* Cu2GaScO4 (P-3m1): PBEsol Voigt–Reuss–Hill shear modulus 50.21 GPa, VRH-averaged elastic modulus E 135.8 GPa, elastic stiffness constant C$_{11}$ 215.6 GPa, elastic stiffness constant C$_{12}$ 80.59 GPa, elastic stiffness constant C$_{13}$ 109.0 GPa
* AlCl3 (Pm-3m): vdW-DF-cx volume per atom 25.4 Å³ per atom; vs experiment: AlCl3 (C2/m): volume 22.09 Å³/atom (diffraction)
* CdAlTlTe$_{4}$ (I$\bar{4}$, no. 82): LAK calculated bandgap 0.78 eV
* ordered Na$_{0.25}$Rb$_{0.75}$H (Pmmm, no. 47): LDA Voigt–Reuss–Hill shear modulus 8.77 GPa, VRH-averaged elastic modulus E 22.11 GPa, Poisson's ratio (Hill) 0.260, longitudinal wave velocity of the polycrystalline aggregate 3.170 km s⁻¹, transverse sound velocity v$_{t}$ of the polycrystalline aggregate 1.804 km s⁻¹
* Ta$_{2}$O$_{5}$ (I4/mmm, no. 139), at p = 10 GPa: MACE-MPA-0 (machine-learned potential) volume per atom 17.7 Å³ per atom; vs experiment: Ta2O5 (Pmmm) at ambient pressure: volume 12.73 Å³/atom (diffraction)
* Pt2Pd2GeSi3 (Pm), -1.6% biaxial strain in the (001) plane: r2SCAN calculated bandgap 0.00 eV
* Mg$_{2}$HgZnO$_{4}$ (P4mm, no. 99): r2SCAN volume per atom 11.2 Å³ per atom
* Sc$_{2}$In$_{2}$AlN$_{5}$ (R3m, no. 160), +1.6% (0001) biaxial strain, out-of-plane dimension fixed: LAK calculated E$_{g}$^dir 2.347 eV
* Li2TaNbO6 (R3), -0.8% uniaxial strain along [0001]: PBE calculated E$_{g}$^dir 3.556 eV
* InGaO$_{3}$ (Cm, no. 8), under uniaxial strain of -3% in the [010] direction: PBEsol a 12.31 Å, cell length b 3.084 Å, cell parameter along the c axis 6.469 Å, D$_{calc}$ 6.539 g cm⁻³, average nearest-neighbor distance ⟨d$_{NN}$⟩ 1.946 Å, smallest first-neighbour distance of gallium 1.856 Å
* TiTa$_{4}$NbC$_{6}$ (Cm, no. 8), uniaxial ε_[010] = -4.5%, ε$_{⊥}$ = 0: PBE calculated bandgap 0.00 eV
* ordered Mg$_{0.25}$Zn$_{0.75}$O (P3m1, no. 156), under uniaxial strain of -3% in the [0001] direction: PBE calculated bandgap 1.19 eV; vs experiment: Mg0.25Zn0.75O (alloy, P63mc): band gap 3.83 eV (film, optical absorption)
* KBa$_{4}$Sb$_{3}$O (I4/mcm, no. 140): PBE a 8.926 Å, cell parameter along the c axis 16.76 Å, D$_{calc}$ 4.823 g cm⁻³, average nearest-neighbor distance ⟨d$_{NN}$⟩ 2.883 Å; vs experiment: a = 8.824, c = 16.594 Å
* SrCa6Cd (P4/mmm), +0.8% biaxial strain in the (001) plane: PBEsol a 5.660 Å, cell parameter along the c axis 9.408 Å, D$_{calc}$ 2.427 g cm⁻³, average nearest-neighbor distance ⟨d$_{NN}$⟩ 3.576 Å, smallest first-neighbour distance of cadmium 3.462 Å, largest Cd–ligand distance in the first coordination shell 3.462 Å
* YAuH2O4 (Pm): PBE formation energy -1.38 eV atom⁻¹
* ordered MoS$_{1.25}$Se$_{0.75}$ (Pm, no. 6), ordering with Pm symmetry, 50% of pairs unlike: HSE06 calculated E$_{g}$^dir 1.750 eV
* ZrTi3Si4 (Cmc21), +3% biaxial strain in the (100) plane: PET-OMat-S (machine-learned potential) volume per atom 16.3 Å³ per atom
* CoPt$_{2}$Cu$_{2}$ (R3m, no. 160), under uniaxial strain of +3% in the [11$\bar{2}$0] direction: PBEsol DOS within ~0.2 eV of E$_{F}$ 0.805 states/eV per atom, DOS spin polarization near E$_{F}$ -53.86 %, largest local magnetic moment (spin contribution) 1.801 μB, strain-induced change in total energy 8.772 meV atom⁻¹, uniaxial tensile stress (negative in compression) 6.738 GPa
* YMg (Pm-3m), on the lattice of YZn: PBEsol bulk elastic modulus 81 GPa
* LaNbO$_{4}$ (P$\bar{4}$m2, no. 115): PBEsol (remark: doubtful) average electron effective mass 0.64 m₀
* SnSiC2 (R3m): PBEsol volume per atom 13.1 Å³ per atom
* Co$_{2}$Ni$_{2}$Al$_{3}$ (R$\bar{3}$m, no. 166), +2.4% (0001) biaxial strain, out-of-plane dimension fixed: PBE net spin moment 0.31 μB per atom
* Li$_{8}$HfO$_{6}$ (R$\bar{3}$, no. 148), at p = 12 GPa: PET-MAD-S 1.6 (machine-learned potential) volume per atom 8.0 Å³ per atom
* La2NiZnBi4 (P-4m2), at 4 GPa: LAK calculated bandgap 0.00 eV